Computed values

Q: What does PBE+U give for Cs2KCo2F9 (P6_3/mmc)?
A: The mean atomic volume is 18.1 Å³ per atom.

Task: estimate the GGA-PBEsol result for cotunnite-type barium hydride.
Answer: unit-cell edge length a 6.694 Å, b 4.120 Å, unit-cell parameter c 7.758 Å, density 4.326 g/cm^3, mean nearest-neighbour distance 2.639 Å and closest interatomic contact involving barium 2.568 Å
As measured, it has a = 6.81, b = 4.168, c = 7.87 Å (powder X-ray diffraction, on the paper's own axes) and a density of 4.16 g/cm³ (orthorhombic, 298 K).

Q: What does MEAM (force field) give for fluorite-type platinum dialuminide (Fm-3m) ((001) in-plane biaxial strain of -1%)?
A: The mean atomic volume is 18.7 Å³ per atom.
Experiment gives unstrained PtAl2 (Fm-3m) a volume of 17.20 Å³/atom (diffraction).

Task: estimate the LAK result for InWO3 (Pm-3m) (+0.75% uniaxial deformation along [001]) (remark: doubtful).
Answer: electronic DOS in a window of about ±0.2 eV centered on the Fermi energy 0.236 states/eV per atom

Task: estimate the HSE06@PBE result for 14H-silicon carbide (+1.6% uniaxial deformation along [11-20]).
Answer: computed energy gap 2.56 eV
Experimentally, unstrained SiC (4H, P63mc) has a band gap of 3.28 eV (300 K).

Task: estimate the GGA-PBEsol result for lithium niobate-type zinc metagermanate ((0001) in-plane biaxial strain of -2%).
Answer: unit-cell edge length a 4.934 Å, unit-cell parameter c 13.30 Å, density 6.607 g/cm^3, mean nearest-neighbour distance 1.881 Å, smallest first-neighbour distance of oxygen 1.863 Å and maximum first-shell bond length around oxygen 1.952 Å

Task: estimate the TPSS result for face-centered cubic iridium.
Answer: elastic tensor component C44 275.8 GPa, polycrystalline Poisson's ratio ν (Hill average) 0.237, isotropic aggregate V_P 5.538 km/s, transverse elastic wave velocity in the polycrystal 3.253 km/s and θ_D^el 441.8 K
Measurements on it find a C44 of 270 GPa (0 K), a Poisson's ratio of 0.26, a longitudinal speed of sound of 5285 m/s (polycrystal, 293 K), a transverse speed of sound of 3.14 km/s (cubic, 0 K) and a Debye temperature of 420 K (low-temperature value).

Q: What does DFT-LDA give for HfSeTe (P3m1)?
A: The electronic DOS in a window of about ±0.2 eV centered on the Fermi energy is 0.222 states/eV per atom and the average Fermi velocity is 4.341 10⁵ m/s.

Q: What does GGA-PBE give for Bi2O2Se (I4/mmm) (-1.5% uniaxial strain along [001])?
A: The lowest zone-center optical phonon frequency (negative if imaginary) is 26.45 cm⁻¹.

Task: estimate the GGA-PBEsol result for a 2D sheet of PtZrS4 (using the HfZrS4 cell parameters).
Answer: conduction-band effective mass 0.50 m₀

Q: What does PBE+D4 give for KLiSe (P4/nmm) (-0.8% uniaxial strain along [100])?
A: The lowest zone-center optical phonon frequency (negative if imaginary) is 91.20 cm⁻¹, the mean clamped-ion dielectric constant is 4.054 and the mean long-wavelength refractive index is 2.014.

Q: What does WC give for Nb3VO8 (C2/m)?
A: The mean atomic volume is 11.3 Å³ per atom.

Task: estimate the GGA-PBEsol result for CdZn2S2Se (Imm2).
Answer: unit-cell edge length a 3.928 Å, b 3.958 Å, unit-cell parameter c 16.97 Å, density 4.861 g/cm^3 and mean nearest-neighbour distance 2.385 Å

Task: estimate the GGA-PBEsol result for Sc4GaN5 (R-3m) (remark: doubtful: the gap is so narrow that the bands may be inverted).
Answer: m_h* (harmonic average over directions) 0.608 m₀

Q: What does SevenNet-0+D3(BJ) (machine-learned potential) give for SnPbHf2O6 (Amm2)?
A: The mean atomic volume is 14.3 Å³ per atom.

Task: estimate the GFN1-xTB (tight binding) result for open-framework silicon (Si24) (Cmcm).
Answer: G_H 33.35 GPa, Hill-averaged Young's modulus 86.62 GPa, energy relative to the diamond cubic phase 126.6 meV/atom, polycrystalline Poisson's ratio ν (Hill average) 0.299 and Vickers hardness (empirical model) 5.036 GPa
In the lab, Si (Fd-3m) shows a shear modulus of 65 GPa and a Young's modulus of 161 GPa (polycrystal, approximate value). In the lab, Si (amorphous) shows a Poisson's ratio of 0.22 (298 K). In the lab, Si (cubic, Fd-3m) shows a Knoop hardness of 1150 kgf/mm² (298 K).